crystal & symmetry & case & experiment & theory & remark & theoretical bandgap [eV] \\
\hline
La4SrSe5(001) slab & I4/mmm, No. 139 & 15.1 Å thick film & - & r2SCAN+D3(BJ) & - & 0.00 \\
KAuSe2 & P4/mbm & - & - & HSE06 hybrid DFT & - & 1.77 \\
PdNbTi2(110) slab & P4/mmm, No. 123 & 11.2 Å thick film & - & r2SCAN+SOC & - & 0.00 \\
MgCd4Se5 & I-4 & - & - & HSE06 hybrid DFT & - & 1.88 \\
HgAg2SiS4 & Pmn2_1, No. 31 & - & - & HSE12s & - & 1.82 \\
ordered ZnGa1.5Al1.5(010) slab & Immm, No. 71 & 9.9 Å thick film & - & vdW-DF3-opt2 & - & 0.00 \\
TiCsTe2 & C2/c, No. 15 & - & - & PBE0 & - & 2.65 \\
Sn2Ni2Sr2N(010) slab & C2/m, No. 12 & 6.2 Å thick film & - & HSE06 hybrid DFT & - & 0.00 \\
Bi3Co2MnS6 & C2/m, No. 12 & - & - & GGA-PBEsol & - & 0.00 \\
CrP4 & C2/c, No. 15 & - & - & HISS & doubtful & 0.87 \\
Al2BaB2O7 & R32, No. 155 & - & optical gap = 6.19 eV & HSE06 hybrid DFT & - & 6.39 \\
BiZnFr & - & (11-20) thin film, around 9 angstroms thick, outermost bismuth swapped out for arsenic & - & HSE06 hybrid DFT & - & 1.37 \\
Ag3CuSi2S2Se4 & P1, No. 1 & - & - & r2SCAN0 & - & 2.82 \\
CaAu2AgAl2 & P-3m1 & (11-20) surface, 8.9 Å film & - & GGA-PBEsol & - & 0.00 \\
C40 VGe2 & P6_422, No. 181 & - & - & v2-sregTM & - & 0.00 \\
ZrHf2Mn2S8 & C2, No. 5 & - & - & PBEsol+DMFT & - & 1.13 \\
ordered InP0.25As0.75 & R-3m, No. 166 & - & - & r2SCAN+D3(BJ) & - & 0.00 \\
AlAg2(010) slab & Cm, No. 8 & 7.3 Å thick film & - & HSE06 hybrid DFT & - & 0.00 \\
Ba2CaS3 & Immm & - & - & N12-SX & - & 3.26 \\
Sn4AuRb3(100) slab & Pmmn, No. 59 & 7.1 Å thick film & - & HSE06 hybrid DFT & - & 1.31 \\
InCdLiSe3 & P1, No. 1 & - & - & HSE06 hybrid DFT & - & 2.02 \\
Sr2CN2F2(11-20) slab & P-3m1, No. 164 & 6.0 Å thick film & - & HISS & - & 3.95 \\
Au6HfMg5 & C2/m, No. 12 & - & - & HISS & - & 0.00 \\
PbSr3Te4(110) slab & P4/mmm, No. 123 & 13.1 Å thick film & - & r2SCAN+rVV10 & - & 2.00 \\